DFT results

AsSbSe$_{3}$ (#62), point defect Si$_{\mathrm{Sb}}$, on 1 of 8 sublattice sites by SevenNet-l3i5 (machine-learned potential) (remark: doubtful: it includes the strain energy of another functional's geometry) -> ΔE$_{sub}$ 0.43 eV
AlGa7N8 (F-43m) by SevenNet-l3i5 (machine-learned potential) -> volume 11.6 Å³ per atom
Al$_{2}$GaInN$_{4}$ (#6), point defect Ge$_{\mathrm{Al}}$ (site 2 of 2), on 1 of 8 sublattice sites by PBE -> computed largest gap near E$_{F}$ 1.287 eV, computed HOMO-LUMO energy gap ΔE$_{HL}$ 0.000 eV
HfSe2 (P21/c), (001) surface, 16.2 Å film by LDA -> ionization energy 5.56 eV
LaTeF (#129), (100) face, 4.3 Å thin film by HSE06 -> computed smallest direct gap 3.115 eV
Zn$_{2}$Cd$_{2}$S$_{3}$Te (#156), (11$\bar{2}$0) face, 10.1 Å thin film by PBEsol+D3 (remark: doubtful: it includes the strain energy of another functional's geometry) -> specific surface energy 0.43 J/m²
Al$_{2}$RhRu (#123), point defect v$_{\mathrm{Ru}}^{0}$, 32-atom supercell, referenced to the pure elements by PBEsol -> E$_{form}$ 1.78 eV
Co (#225) by MS2 -> net magnetization 1.74 μ_B/atom; vs observed: saturation moment per atom 1.75 μB (fcc)
Al$_{2}$GaN$_{3}$ (#36) by PBE0@PBE -> computed largest gap near E$_{F}$ 5.075 eV, computed HOMO-LUMO energy gap ΔE$_{HL}$ 5.075 eV; vs observed: Al2GaN3 (alloy, P63mc): band gap 4.87 eV (film, optical transmittance and reflectance)
Ge3C (P-6m2), (11-20) surface, 9.0 Å film by MACE-MPA-0 (machine-learned potential) -> specific surface energy 0.18 J/m²
Fe2CoAu (Pmmm) by EAM (force field) (remark: doubtful: it relaxed to a cell whose proportions differ from the given one's by over 8%) -> shear modulus (VRH average) 41.20 GPa, isotropic Young's modulus in the Voigt–Reuss–Hill (VRH) scheme 113.0 GPa, Poisson's ratio (Voigt–Reuss–Hill average) 0.372, longitudinal wave velocity of the polycrystalline aggregate 4.118 km s⁻¹, polycrystalline transverse sound velocity 1.859 km s⁻¹, Θ$_{D}$ (elastic) 266.8 K
CdI2-type SnSe$_{2}$, atomically thin sheet, 4 layers thick by PBE+D3(BJ) -> electron affinity 5.28 eV; vs observed: SnSe2 (P-3m1): electron affinity 5.18 eV (n-type)
wurtzite MgO (P63mc), (10-10) surface, 14.3 Å film by HSE03 -> computed band gap 4.12 eV; vs observed: bulk MgO (rock-salt, Fm-3m): band gap 7.8 eV (approximate)
AlBN2, sheet by PET-OMat-S (machine-learned potential) (remark: doubtful: the cell and its end members may not have kept one structure) -> enthalpy of mixing from the two-dimensional end members BN and AlN of the same structure type 268.1 meV atom⁻¹
PbSe, (001)-oriented slab, ca. 9 Å thick, outermost lead exchanged for germanium by SCAN -> ionization energy 5.36 eV
TiZrHf$_{2}$O$_{8}$ (#6), point defect Ti$_{\mathrm{i}}^{0}$, 24-atom supercell, referenced to the pure elements by r²SCAN (remark: doubtful: it includes the strain energy of another functional's geometry) -> E$_{form}$ 3.04 eV
Zr$_{3}$HfSi$_{4}$S$_{4}$ (#107) by PBEsol -> crystal density 5.813 g/cm3, average nearest-neighbor distance 2.582 Å, cell length a 4.959 Å, c lattice constant 16.09 Å, average distance from Zr to its 9 nearest neighbors 2.726 Å, average distance from Hf to its 9 nearest neighbors 2.718 Å
SiO$_{2}$ (#33), (010) face, 14.1 Å thin film by HSE06@PBE -> electron affinity 3.70 eV; vs observed: SiO2 (amorphous): electron affinity 0.9 eV (298 K)
PtIrSi$_{2}$ (#26), (010) face, 12.0 Å thin film by PBEsol (remark: doubtful) -> mean density of states in a window of roughly ±0.2 eV centred on E$_{F}$ 0.196 states/eV per atom
wurtzite ZnO (#186), (10$\bar{1}$0) face, 8.4 Å thin film by PBE+D3+U -> electron affinity 4.54 eV; vs observed: electron affinity 4.6 eV (single crystal, (10-10) face, sputtered and annealed, extrapolated to time zero after annealing, ARUPS)
In2Ga3AlN6 (Cm) by SevenNet-l3i5 (machine-learned potential) -> volume 12.9 Å³ per atom
BiBa$_{2}$SbO$_{4}$Cl$_{2}$ (#38) by WC (remark: doubtful) -> electron effective mass 0.74 m_e
WNbSSe$_{3}$ (#156), point defect v$_{\mathrm{W}}^{0}$, cell size N$_{atoms}$ = 24 by PBEsol -> mean density of states in a window of roughly ±0.4 eV centred on E$_{F}$ 0.673 states/eV per atom
Cd6Te3SSe2 (Cm) by PBE -> directionally averaged hole effective mass (harmonic mean) 0.157 m_e, shear modulus (VRH average) 13.96 GPa, isotropic Young's modulus in the Voigt–Reuss–Hill (VRH) scheme 37.50 GPa, maximum zone-centre vibrational frequency of the computational cell 240.3 1/cm, excess enthalpy over a mechanical mixture of Cm Cd$_{3}$S$_{2}$Se and Cm Cd$_{3}$Te$_{2}$Se 7.100 meV atom⁻¹, Poisson's ratio (Voigt–Reuss–Hill average) 0.344